Computed values

formula  space group  system  expt.  theory  remark  result
AgCuSb  P4/nmm  -  -  r²SCAN+SOC  -  calculated energy gap 0.0 eV
PtCuZn₃  C2/c  -  -  PBEsol  -  E_f -0.3 eV atom⁻¹
Zr₃GaN  Cmcm  C-on-N substitution (C_N), 1-in-6 replacement  -  r²SCAN+D3(BJ)  -  substitution energy 2.0 eV
Fe₁₃Si₃  Pm3̄m  neutral C interstitial (Cᵢ), supercell size: 32 atoms, chemical potential limit: Fe-rich  -  r2SCAN  doubtful: it includes the strain energy of another functional's geometry  formation energy 2.1 eV
TbZrSb  I4/mmm  -  ordered moment = 5.6 μB (powder, for Tb, 2 K, neutron diffraction)  vdW-DF2  -  density of electronic states g(E) within roughly 0.2 eV on either side of the Fermi level 2.306 states/eV per atom; spin polarization near the Fermi level -66.47 %; max. atomic spin moment m_s 5.746 Bohr magnetons
Ba₆Ge₂O  P2₁/c  Cl-on-O substitution (Cl_O), 1-in-4 replacement  -  HISS  -  total spin moment per cell 1 Bohr magnetons; max. atomic spin moment m_s 0.037 Bohr magnetons
PtIn4  P4/nbm  (101) surface, 4.3 Å film  -  r2SCAN  doubtful: it includes the strain energy of another functional's geometry  surface energy 0.6 J m⁻²
alpha-tellurium dioxide  P4₁2₁2  P-on-Te substitution (P_Te), 1-in-8 replacement  -  SOGGA  doubtful  calculated highest occupied to lowest unoccupied eigenvalue gap 0.135 eV
magnesium zirconate  R3̄  (0001) surface, 9.4 Å thick  -  HISS  -  calculated direct band gap 6.537 eV
Sr₃Au₂Sn₂Pb₂  Cm  -  -  MACE-MPA-0 (machine-learned potential)  -  E_f -0.6 eV atom⁻¹
In3Al3N2As4  P3m1  -  -  v2-sregTM  -  density of electronic states g(E) within roughly 0.4 eV on either side of the Fermi level 0.059 states/eV per atom
Sn5SSe4  C2/m  (100) surface, 12.1 Å film  -  HSE12  doubtful: the cells may differ in a second way, such as a distortion that only some of them made, so their differences needn't come from the stated change  conduction band minimum below the vacuum level 3.8 eV
YNb2Pd9  P4/mmm  neutral Nb vacancy, 24-atom cell, from the pure elements  -  r2SCAN  -  formation energy 0.8 eV
Ru₈BeSn₁₅  Imm2  -  -  rSCAN  -  density of electronic states g(E) within roughly 0.4 eV on either side of the Fermi level 0.595 states/eV per atom
Zr₃Ti₃CoSe₂  P6̄2m  Cl-on-Se substitution (Cl_Se), with 16.7% chlorine  -  PBEsol  -  density of electronic states g(E) within roughly 0.4 eV on either side of the Fermi level 0.822 states/eV per atom
Ti2MoSb  P4/mmm  Ag substituting for Ti, 1 in 16  -  PBEsol  -  substitution energy 1.8 eV
Mg₂Sc₃Ag₃  P1̄  neutral Ag-on-Mg antisite (Ag_Mg), 32-atom supercell, elemental reference states  -  PET-OMat-S (machine-learned potential)  -  formation energy -0.3 eV
clinopyroxene NaInGe₂O₆  -  neutral Na-on-In antisite (Na_In), 40-atom supercell, elemental reference states  -  PBEsol+D3(BJ)  doubtful: it includes the strain energy of another functional's geometry  formation energy 4.4 eV
Rb₃KZn₂Pb₂  Pm  -  -  PET-OMat-S (machine-learned potential)  -  V/N 42 Å³/atom
Zr4NiSi4  C2/m  neutral Zr vacancy (next to 3 Ni, 6 Si and 5 Zr), 27-atom cell  -  r2SCAN  -  mean outward displacement of first-shell atoms from the defect site -0.014 Å; maximum change in position of a host atom 0.072 Å
HfZr₂Zn₃  P4/mmm  (1 1 0) surface, 4.6 Å thick  -  r2SCAN  doubtful: the cell's symmetry or starting geometry may have kept it from a lower structure  surface energy 1.9 J m⁻²
MnAg₃S₄  I4̄2m  -  -  SevenNet-0 (machine-learned potential)  -  elastic stiffness coefficient c44 15.63 GPa; ν_H 0.425; polycrystalline P-wave velocity 4.001 km s⁻¹; v_t (polycrystal) 1.443 km s⁻¹; Θ_D (elastic) 173.4 K
CsRbMnI₆  F4̄3m  -  -  HSE06  -  V/N 42 Å³/atom
Zr₅NO₂  -  (110)-oriented film, roughly 10 angstroms thick, using the ordered phase's crystallographic axes, outermost oxygen atoms replaced by sulfur  -  HSE06  -  density of electronic states g(E) within roughly 0.2 eV on either side of the Fermi level 0.476 states/eV per atom